PBE+U predicts that the europium titanium boride EuTiB3 (space group P21/m) has a mean atomic volume of 12 Å3/atom.

DFT-LDA predicts that ordered Mg0.5Hg0.5Se (space group Pm) (+0.5% biaxial strain in the (001) plane) has a theoretical E_g (direct) of 0.488 eV.

GGA-PBEsol gives the barium tin titanium oxide Ba3SnTi2O9 (space group P4/mmm) an E_form of -2.9 eV per atom.

PBE+D3(BJ) predicts that ReMo3SSe7 (space group P3m1) has a DOS near E_F (about ±0.4 eV) of 0.267 states/eV per atom.

r2SCAN meta-GGA gives HfV3O8 (space group Pm) a net magnetic moment μ of 0.2 μB/atom.

GFN1-xTB (tight binding) predicts that B3GaN2P2 (space group R3m) has an average electron effective mass of 0.31 m_0.

MACE-MPA-0 (machine-learned potential) gives MnP-type iridium monosilicide (+2.25% shear strain between [100] and [010]) an E(ε) − E(0) of 2.427 meV atom⁻¹ and a shear stress component of 2.389 GPa.

PET-OMat-S (machine-learned potential) gives the Ni-Fe compound NiFe (space group C2/m) (+3% uniaxial strain along [010]) a mean atomic volume of 11 Å3/atom. Measurements on unstrained NiFe (P4/mmm) find a volume of 11.49 Å³/atom (diffraction).

GGA-PBEsol gives Ta5NbN6 (space group R3) (at 12 GPa) a DOS near E_F (about ±0.4 eV) of 0.241 states/eV per atom.

PET-OMat-S (machine-learned potential) gives AlAsGaN (space group Pm) a mean atomic volume of 16 Å3/atom.

DFT-LDA predicts that silicon disulfide (SiS2) (space group Pa-3) has a mean atomic volume of 15 Å3/atom. Experimentally, SiS2 (I-42d) has a volume of 21.34 Å³/atom (diffraction).

GGA-PBEsol gives the titanium molybdenum nitride TiMoN2 (space group P-6) a DOS near E_F (about ±0.4 eV) of 0.295 states/eV per atom.

r2SCAN+rVV10 gives the zirconium tin oxide ZrSnO4 (space group Cmmm) a mean atomic volume of 12 Å3/atom.

GGA-PBE gives SSeSn (space group Cc) (-0.8% uniaxial strain along [010]) an average electron effective mass of 0.32 m_0.

GGA-PBE gives the indium gallium phosphide InGa5P6 (space group Cm) (-1.5% biaxial strain in the (001) plane) a minimum optical phonon frequency ω_min at the Γ point (imaginary modes negative) of 55.61 cm⁻¹.

GGA-PBEsol gives silica (SiO2) (space group C2) (+1.2% shear strain between [100] and [010]) an E(ε) − E(0) of 0.113 meV atom⁻¹ and a shear stress component of 0.170 GPa.